As2GePb (R3m) by revPBE+D3(BJ) => volume per atom 29.1 Å³/atom
CsCl-type silver(I) bromide (Pm-3m) by r2SCAN => volume per atom 22.7 Å³/atom [expt.: AgBr (Fm-3m): volume = 24.07 Å³/atom (diffraction)]